First-principles data

compound & space group & system & functional & remark & result & observed \\
\hline
ZnHgSeTe & P3m1 & +3% biaxial strain in the (11-20) plane & DFT (r2SCAN) & - & energy relative to the unstrained cell 12.81 meV/atom; mean in-plane stress, positive in tension 2.497 GPa & - \\
HfSi$_2$N$_4$ & R3m & -2% biaxial strain in the (11-20) plane & DFT-PBE & - & electron effective mass 0.49 m_e & - \\
cubic perovskite RuBaO$_3$ & - & - & PET-OMat-S (machine-learned potential) & - & shear modulus (Hill average) 70.37 GPa; Young's modulus (Hill average) 182.7 GPa; elastic constant C11 232.2 GPa; elastic constant C12 110.1 GPa; elastic constant C44 77.38 GPa & - \\
Ti2CSn MAX phase & P63/mmc & +1.6% biaxial strain in the (0001) plane & DFT (r2SCAN) & - & lowest optical phonon at the zone centre (negative if imaginary) 69.73 cm⁻¹ & - \\
MgSiN$_2$ & P3m1 & on the lattice of MgGeN2 & hybrid DFT (HSE06) & - & calculated band gap 2.27 eV & unstrained MgSiN2 (Pna21): band gap 5.6 eV (X-ray emission and absorption) \\
TaNb2AsO10 & Amm2 & - & PET-OMat-S+D3(BJ) (machine-learned potential) & - & volume 16.2 Å³/atom & - \\
AlGa$_3$In$_4$N$_8$ & Pm & -2% biaxial strain in the (001) plane & PET-OMAD-S (machine-learned potential) & - & volume 12.9 Å³/atom & - \\
PbLiP & P4$_2$/mmc & - & DFT-PBE & - & bulk modulus 36 GPa & - \\
PdAs2 & C2/c & - & DFT-PBEsol & - & electron effective mass 0.20 m_e & - \\
high quartz (SiO$_2$) & - & -3.6% uniaxial strain along [1-100], other dimensions held & DFT-PBEsol & - & calculated smallest direct gap 5.753 eV & unstrained SiO2 (P42/mnm): optical gap 8.75 eV (single crystal, 290 K, optical absorption threshold) \\
CdSn2ZnO4 & Pmm2 & at 3 GPa & r2SCAN+D3(BJ) & - & longest distance from Sn to its first shell of neighbours 2.166 Å; change in volume -8.364 % & - \\
TaBiTe$_4$ & P-6m2 & -2.25% uniaxial strain along [11-20], other dimensions held & optB88-vdW & - & density of states within about 0.2 eV of the Fermi level 0.868 states/eV per atom & - \\
2H-CuAlO2 & P63/mmc & -1.5% uniaxial strain along [0001] & DFT-PBEsol & - & volume 9.9 Å³/atom & unstrained CuAlO2 (P63/mmc): volume 9.99 Å³/atom (diffraction) \\
HgZn$_3$S$_3$Se & Pm & on the lattice of Cd3HgS3Se & DFT-PBEsol & - & calculated smallest direct gap 0.205 eV & - \\
A15 GaV$_3$ & - & - & MACE-MPA-0 (machine-learned potential) & - & formation energy -0.19 eV/atom & - \\
TaS$_2$ & - & ultrathin sheet & DFT-PBE & - & work function 5.03 eV & - \\
Pb2ZrSnO6 & Amm2 & -3% biaxial strain in the (100) plane & DFT-PBEsol & - & volume 13.6 Å³/atom & - \\
CuPt & R-3m & on the lattice of PtAu & DFT-PBEsol & - & density of states within about 0.2 eV of the Fermi level 0.495 states/eV per atom; mean Fermi velocity 6.934 10⁵ m/s & - \\
CuCo & P-6m2 & - & DFT-PBEsol & - & density 9.344 g/cm³; mean distance to the nearest neighbour 2.457 Å; lattice constant a 2.457 Å; lattice constant c 4.163 Å; mean distance from the Cu site to its 12 nearest neighbours 2.488 Å & - \\
LiMn & Pm-3m & - & DFT-PBE & not the ground state & density of states within about 0.2 eV of the Fermi level 1.000 states/eV per atom; mean Fermi velocity 2.532 10⁵ m/s; spin polarisation near the Fermi level -67.98 %; largest spin moment on one atom 3.566 μB & - \\
ordered Al$_{0.5}$Ga$_{0.5}$N & R3m & - & DFT-PBE & - & lattice constant a 3.164 Å; lattice constant c 15.50 Å; density 4.622 g/cm³; mean distance to the nearest neighbour 1.918 Å & - \\
ordered Zr$_{0.25}$Ti$_{0.75}$S$_2$ & C222 & - & MACE-MPA-0 (machine-learned potential) & - & volume 21.1 Å³/atom & - \\
Pd3AuCu4 & Pmm2 & - & EAM (force field) & - & lowest optical phonon at the zone centre (negative if imaginary) 70.24 cm⁻¹ & - \\
KRbBrI & P4/mmm & +2.4% biaxial strain in the (001) plane & DFT-PBE & without LO-TO splitting & highest zone-center phonon 97 cm-1 & - \\
TlSc$_3$ & Pm-3m & - & LDA+U & - & lowest optical phonon at the zone centre (negative if imaginary) 125.6 cm⁻¹ & - \\
1T-PtSe2 & P-3m1 & - & DFT (LDA) & - & density of states within about 0.2 eV of the Fermi level 0.242 states/eV per atom & - \\
VOCl & - & ultrathin sheet, -1% biaxial strain in its plane & hybrid DFT (HSE06) & doubtful: this k-mesh is coarse for a metal & ionization potential 7.11 eV & - \\
CdAu$_2$Ni$_4$Li & Pmmm & - & PET-OMat-S (machine-learned potential) & - & volume 14.0 Å³/atom & - \\
Mg3Al5 & P2/m & - & DFT (r2SCAN) & - & density 2.394 g/cm³; mean distance to the nearest neighbour 2.887 Å; lattice constant a 5.113 Å; lattice constant b 2.933 Å; lattice constant c 9.615 Å; β of the conventional cell 90.50 ° & - \\
ScBN$_2$ & P3m1 & - & LAK & - & formation energy -0.75 eV/atom & - \\
Ta$_2$TiCN$_2$ & P-3m1 & - & vdW-DF-cx & - & density of states within about 0.2 eV of the Fermi level 0.395 states/eV per atom & - \\
Zn$_4$CdS$_4$Se & R3m & +1.5% biaxial strain in the (0001) plane, other dimensions held & DFT-PBE & - & hole mass (harmonic mean over directions) 0.342 m_e & - \\